First-principles data

| crystal | space group | system | functional | result | measured |
|---|---|---|---|---|---|
| MnSeO4 (manganese selenate) | Pnma, orthorhombic | calculated at 300 K | r2SCAN+U | lattice contribution to the thermal conductivity parallel to a 2.0 W/mK; b-axis lattice thermal conductivity 1.7 W/mK; lattice thermal conductivity along the c axis 1.5 W/mK | - |
| AlBaSiH | P3m1, trigonal | calculated at 300 K | DFT (r2SCAN) | lattice contribution to the thermal conductivity parallel to a 12 W/mK; b-axis lattice thermal conductivity 12 W/mK; lattice thermal conductivity along the c axis 8.7 W/mK | - |
| Ga2Te3 (gallium(III) telluride) | I41md, tetragonal | calculated at 600 K | r2SCAN+rVV10 | lattice heat conductivity 0.62 W/mK; lattice thermal conductivity without isotope scattering 0.63 W/mK; κ_L at 100 nm grain size 0.49 W/mK; thermal diffusivity due to phonons 0.53 mm²/s; C_V 1.18 MJ/(m³ K); C_v-weighted anharmonic phonon linewidth as % of frequency 6.1 | - |
| brownmillerite-type AlMnSr2O5 | - | calculated at 300 K | r2SCAN+U | lattice contribution to the thermal conductivity parallel to a 2.0 W/mK; b-axis lattice thermal conductivity 3.2 W/mK; lattice thermal conductivity along the c axis 4.1 W/mK | - |
| Bi2TmO4I | P4/mmm, tetragonal | calculated at 600 K | DFT (r2SCAN) | lattice contribution to the thermal conductivity parallel to a 3.5 W/mK; b-axis lattice thermal conductivity 3.5 W/mK; lattice thermal conductivity along the c axis 0.74 W/mK | - |
| BeCdTe2 | Pmc21, orthorhombic | calculated at 300 K | r2SCAN+rVV10 | lattice heat conductivity 7.0 W/mK; lattice thermal conductivity without isotope scattering 7.2 W/mK; κ_L at 100 nm grain size 3.4 W/mK; thermal diffusivity due to phonons 5.2 mm²/s; C_V 1.35 MJ/(m³ K); C_v-weighted anharmonic phonon linewidth as % of frequency 0.87 | - |
| PrOI | P4/nmm | at 600 K | r2SCAN+rVV10 | lattice heat conductivity 3.0 W/mK; lattice thermal conductivity without isotope scattering 3.0 W/mK; κ_L at 100 nm grain size 2.4 W/mK; thermal diffusivity due to phonons 1.9 mm²/s; C_V 1.55 MJ/(m³ K); C_v-weighted anharmonic phonon linewidth as % of frequency 2.7 | - |
| SnAg2SrSe2S2 | C2, monoclinic | calculated at 300 K | r2SCAN+rVV10 | lattice contribution to the thermal conductivity parallel to a 0.45 W/mK; b-axis lattice thermal conductivity 0.61 W/mK; lattice thermal conductivity along the c axis 0.43 W/mK | - |
| Al2Si2O7 | C2/c, monoclinic | calculated at 600 K | DFT (r2SCAN) | lattice heat conductivity 9.6 W/mK; lattice thermal conductivity without isotope scattering 9.6 W/mK; κ_L at 100 nm grain size 6.5 W/mK; thermal diffusivity due to phonons 2.9 mm²/s; C_V 3.35 MJ/(m³ K); C_v-weighted anharmonic phonon linewidth as % of frequency 1.8 | - |
| CuInSeS | I212121 | at 300 K | DFT (r2SCAN) | lattice contribution to the thermal conductivity parallel to a 6.5 W/mK; b-axis lattice thermal conductivity 6.4 W/mK; lattice thermal conductivity along the c axis 6.1 W/mK | - |
| Ga2Ru | Fddd, orthorhombic | calculated at 600 K | DFT (r2SCAN) | lattice contribution to the thermal conductivity parallel to a 3.1 W/mK; b-axis lattice thermal conductivity 2.9 W/mK; lattice thermal conductivity along the c axis 5.2 W/mK | - |
| In4SbAs3 | P-43m | at 300 K | r2SCAN+rVV10 | lattice heat conductivity 14 W/mK; lattice thermal conductivity without isotope scattering 14 W/mK; κ_L at 100 nm grain size 5.4 W/mK; thermal diffusivity due to phonons 11 mm²/s; C_V 1.33 MJ/(m³ K); C_v-weighted anharmonic phonon linewidth as % of frequency 0.99 | - |
| ZnP2 (zinc diphosphide) | Pna21, orthorhombic | calculated at 300 K | DFT (r2SCAN) | lattice contribution to the thermal conductivity parallel to a 20 W/mK; b-axis lattice thermal conductivity 20 W/mK; lattice thermal conductivity along the c axis 22 W/mK | ZnP2 (P41212): thermal conductivity = 14 W/(m K) (single crystal, 300 K) |
| Sn2ZrO6 | P-31m, trigonal | calculated at 300 K | DFT (r2SCAN) | lattice heat conductivity 17 W/mK; lattice thermal conductivity without isotope scattering 17 W/mK; κ_L at 100 nm grain size 9.5 W/mK; thermal diffusivity due to phonons 6.6 mm²/s; C_V 2.57 MJ/(m³ K); C_v-weighted anharmonic phonon linewidth as % of frequency 1.1 | - |
| orthorhombic copper zinc germanium sulfide | - | calculated at 300 K | DFT (r2SCAN) | lattice heat conductivity 8.6 W/mK; lattice thermal conductivity without isotope scattering 8.7 W/mK; κ_L at 100 nm grain size 3.5 W/mK; thermal diffusivity due to phonons 4.3 mm²/s; C_V 2.02 MJ/(m³ K); C_v-weighted anharmonic phonon linewidth as % of frequency 2.6 | - |
| YbCsSe2 | P63/mmc, hexagonal | calculated at 300 K | r2SCAN+rVV10 | lattice heat conductivity 2.7 W/mK; lattice thermal conductivity without isotope scattering 2.8 W/mK; κ_L at 100 nm grain size 2.0 W/mK; thermal diffusivity due to phonons 2.1 mm²/s; C_V 1.29 MJ/(m³ K); C_v-weighted anharmonic phonon linewidth as % of frequency 1.3 | - |
| Pd2P2O7 | C2/c | at 300 K | DFT (r2SCAN) | lattice contribution to the thermal conductivity parallel to a 9.2 W/mK; b-axis lattice thermal conductivity 5.9 W/mK; lattice thermal conductivity along the c axis 6.1 W/mK | - |
| β-hafnium oxide phosphate | - | calculated at 300 K | DFT (r2SCAN) | lattice contribution to the thermal conductivity parallel to a 7.5 W/mK; b-axis lattice thermal conductivity 5.1 W/mK; lattice thermal conductivity along the c axis 4.9 W/mK | - |
| Hf2Ba3O5S2 | I4/mmm, tetragonal | calculated at 600 K | DFT (r2SCAN) | lattice heat conductivity 2.4 W/mK; lattice thermal conductivity without isotope scattering 2.4 W/mK; κ_L at 100 nm grain size 2.0 W/mK; thermal diffusivity due to phonons 1.1 mm²/s; C_V 2.18 MJ/(m³ K); C_v-weighted anharmonic phonon linewidth as % of frequency 4.6 | - |
| Rh3CuCa2O8 | Cm, monoclinic | calculated at 600 K | DFT (r2SCAN) | lattice heat conductivity 4.5 W/mK; lattice thermal conductivity without isotope scattering 4.6 W/mK; κ_L at 100 nm grain size 3.3 W/mK; thermal diffusivity due to phonons 1.5 mm²/s; C_V 3.05 MJ/(m³ K); C_v-weighted anharmonic phonon linewidth as % of frequency 2.1 | - |
| CrFeMgO4 | Imma, orthorhombic | calculated at 300 K | r2SCAN+U | lattice contribution to the thermal conductivity parallel to a 31 W/mK; b-axis lattice thermal conductivity 34 W/mK; lattice thermal conductivity along the c axis 32 W/mK | - |
| C-type neodymium oxide | - | calculated at 600 K | DFT (r2SCAN) | lattice heat conductivity 4.8 W/mK; lattice thermal conductivity without isotope scattering 4.9 W/mK; κ_L at 100 nm grain size 3.1 W/mK; thermal diffusivity due to phonons 2.1 mm²/s; C_V 2.29 MJ/(m³ K); C_v-weighted anharmonic phonon linewidth as % of frequency 3.7 | - |
| Zr3PbO8 | I-42m, tetragonal | calculated at 300 K | DFT (r2SCAN) | lattice heat conductivity 2.1 W/mK; lattice thermal conductivity without isotope scattering 2.1 W/mK; κ_L at 100 nm grain size 2.0 W/mK; thermal diffusivity due to phonons 0.76 mm²/s; C_V 2.73 MJ/(m³ K); C_v-weighted anharmonic phonon linewidth as % of frequency 7.7 | - |
| α-PbO2-type zinc fluoride | - | calculated at 300 K | DFT (r2SCAN) | lattice heat conductivity 5.1 W/mK; lattice thermal conductivity without isotope scattering 5.2 W/mK; κ_L at 100 nm grain size 4.1 W/mK; thermal diffusivity due to phonons 1.6 mm²/s; C_V 3.17 MJ/(m³ K); C_v-weighted anharmonic phonon linewidth as % of frequency 3.2 | - |